Simulation summary

Crystal	Space group	Case	measured	Method	Remark	Result
silver aluminate	Pna21	+2.4% shear strain between [001] and [010]	-	DFT (PBEsol)	doubtful	static dielectric constant ε0 9.9
Ga3In2P4As	Imm2	-	-	DFT-LDA	doubtful: it includes the strain energy of another functional's geometry	formation enthalpy -0.30 eV atom⁻¹
strontium thorium bromide SrThBr6	R-3	+2% biaxial strain in the (0001) plane	-	PET-OMat-S+D3(BJ) (machine-learned potential)	-	mean atomic volume 37.0 A^3/atom
yttrium scandium oxide YScO4	Cm	+2% biaxial strain in the (010) plane	-	r2SCAN meta-GGA	-	ΔE vs. the undeformed cell 6.773 meV per atom; mean in-plane stress (negative in compression) 4.705 GPa
barium copper arsenide BaCu4As2	Cmmm	on the lattice of BaCu4P2	-	r2SCAN+SOC	-	density of states N(E) averaged over approximately EF ± 0.2 eV 0.358 states/eV per atom
CaZn2P2	P-3m1	+4.5% uniaxial strain along [11-20]	unstrained CaZn2P2 (P-3m1): volume = 19.31 Å³/atom (diffraction)	optB88-vdW	-	mean atomic volume 20.0 A^3/atom
intermetallic TiCuPt	P63/mmc	-	-	PET-OMAD-S (machine-learned potential)	-	formation enthalpy -0.56 eV atom⁻¹
ZnMnO3	R-3	-	-	evGW@r2SCAN	-	computed bandgap 4.16 eV
intermetallic Y6ZnAg	I4/mmm	-	-	r2SCAN+SOC	-	density of states N(E) averaged over approximately EF ± 0.4 eV 1.288 states/eV per atom; Y3Zn–Y3Ag mixing energy (P4/mmm endmembers as reference) 3.488 meV per atom
GaBNP	P3m1	-	-	DFT (PBEsol)	-	mean atomic volume 11.7 A^3/atom
indium gallium aluminum phosphide In2Ga5AlP8	P3m1	-	-	DFT (PBEsol)	-	elastic stiffness constant C13 38.05 GPa; elastic stiffness constant C33 173.1 GPa; elastic stiffness constant C44 35.16 GPa; VRH Poisson's ratio 0.266; empirical Vickers hardness estimate 6.617 GPa; longitudinal wave velocity of the polycrystalline aggregate 5.764 km/s
strontium digallide	P6/mmm	on the lattice of LaGa2	-	optB88-vdW	-	density of states N(E) averaged over approximately EF ± 0.2 eV 0.574 states/eV per atom; mean Fermi speed 4.354 10⁵ m/s
barium calcium selenide Ba3CaSe4	P4/mmm	-1.5% uniaxial strain along [110]	-	DFT (PBEsol)	-	lowest optical-branch frequency at the BZ center (negative for an imaginary mode) 37.54 1/cm; average ε∞ 5.640; long-wavelength index of refraction (isotropic average) 2.375
potassium lithium tin telluride K2Li2SnTe4	C222	-	-	r2SCAN+D3(BJ)-ATM	-	lowest optical-branch frequency at the BZ center (negative for an imaginary mode) 37.66 1/cm
intermetallic V5Ga	Cmmm	-	-	DFT-LDA	-	lowest optical-branch frequency at the BZ center (negative for an imaginary mode) 139.2 1/cm
lutetium indium gallium nitride Lu2In3Ga3N8	P3m1	-	-	PET-MAD-S 1.6 (machine-learned potential)	-	shear modulus (VRH average) 55.15 GPa; E_VRH 147.1 GPa; elastic stiffness constant C11 229.2 GPa; elastic stiffness constant C12 104.1 GPa; elastic stiffness constant C13 102.2 GPa; elastic stiffness constant C33 251.4 GPa
strontium lanthanum tantalum oxide Sr2LaTaO6	R-3	-	-	DFT (PBEsol)	-	electron band mass 0.68 m0
zinc chromium fluoride ZnCrF6	R-3	-	-	r2SCAN meta-GGA	-	lowest optical-branch frequency at the BZ center (negative for an imaginary mode) 125.7 1/cm
Ba4SeS2Te	Pmmm	-	-	MACE-MPA-0 (machine-learned potential)	-	vt (polycrystal) 2.253 km/s; Debye temperature from elastic constants 223.1 K
GaAlS3	R3c	-	-	DFT-LDA	-	lowest optical-branch frequency at the BZ center (negative for an imaginary mode) 108.9 1/cm
Ge2Si	Imm2	-3% uniaxial strain along [001]	-	optB88-vdW	-	mean atomic volume 22.6 A^3/atom
delta-hafnium nitride	-	+0.8% uniaxial strain along [111]	-	r2SCAN+SOC	-	basal-plane ρλ 6.779 10⁻¹⁶ Ω m²; c-axis resistivity–mean free path product 6.808 10⁻¹⁶ Ω m²; ΔE vs. the undeformed cell 0.698 meV per atom; tension-positive uniaxial stress 2.484 GPa
rutile tin dioxide	-	at 15 GPa	SnO2 (P42/mnm) at ambient pressure: volume = 11.92 Å³/atom (diffraction)	DFT (PBEsol)	-	mean atomic volume 11.4 A^3/atom
intermetallic Ag5Cu	P4/mmm	-	-	HSE06 hybrid DFT	-	density of states N(E) averaged over approximately EF ± 0.2 eV 0.236 states/eV per atom